Q: What does Boltzmann equation in r²SCAN+rVV10 give for I4O3Ta2 in C2/m (temperature: 300)?
A: The mean κ_lat at room temperature obtained by solving the phonon Boltzmann equation with r2SCAN force constants is 3.15 W/m-K.

Q: What does r2SCAN give for Sr2CrSbO6 in R-3 (remark: the magnetic order is undecided)?
A: The largest site-resolved magnetic moment is 2.41 μB, the magnetization is 0.00 T and the min(E_non-FM) − E_FM is -0.4 meV per magnetic atom.
In experiments on Sr2CrSbO6 (P-1), the ordered moment is 2.368 μB (for Cr, 2 K, neutron powder diffraction).

Q: What does r²SCAN+rVV10 give for Ag2Se4SnSr in I222?
A: The average volume per atom is 26.5 Å3/atom.

Q: What does r²SCAN+rVV10 give for BiI3 (bismuth triiodide) in C2/m?
A: The D_calc is 5.65 g/cm3, the formation energy with respect to competing phases is 39 meV atom⁻¹ and the cohesive energy (E_coh) is 2.20 eV per atom.
Measurements on BiI3 (R-3) find a density of 5.778 g/cm³ (293 K) and a cohesive energy of 1.62 eV per atom (heats of formation).

Task: estimate the r2SCAN result for Os2PtZr3 in P-3m1.
Answer: spectral width of the hyperbolic region 0.00 eV, C* value in CIELAB colour space 4, color coordinate L* 73, a* (CIE 1976 L*a*b*) 3, CIELAB b* -4 and plasma energy (minimum over polarisation directions) 4.10 eV

Q: What does isotropic Eliashberg theory in PBEsol give for Hf2S3Zr3 in P-6m2?
A: The superconducting transition temperature from isotropic Eliashberg theory is 0.3 K.

Q: What does r2SCAN give for BiO6SbSr2 in P2_1/c?
A: The ε_∞ (r2SCAN) is 4.63.

Task: estimate the r2SCAN result for Na2S4W in I-42m.
Answer: average volume per atom 27.0 Å3/atom

Task: estimate the HSE06 result for ordered Cs0.4Li0.6Br in C2/m.
Answer: theoretical minimum direct energy gap 5.70 eV

Task: estimate the r²SCAN+rVV10 result for BaMgSiH in P4/nmm.
Answer: average volume per atom 23.2 Å3/atom

Task: estimate the r2SCAN result for As2LuP3 in P2_1/m.
Answer: theoretical minimum direct energy gap 0.65 eV

Q: What does r²SCAN+rVV10 give for KSb in P2_1/c?
A: The D_calc is 3.56 g/cm3, the formation energy with respect to competing phases is -42 meV atom⁻¹ and the cohesive energy (E_coh) is 2.43 eV per atom.
Experimentally, it has a density of 3.52 g/cm³ (X-ray).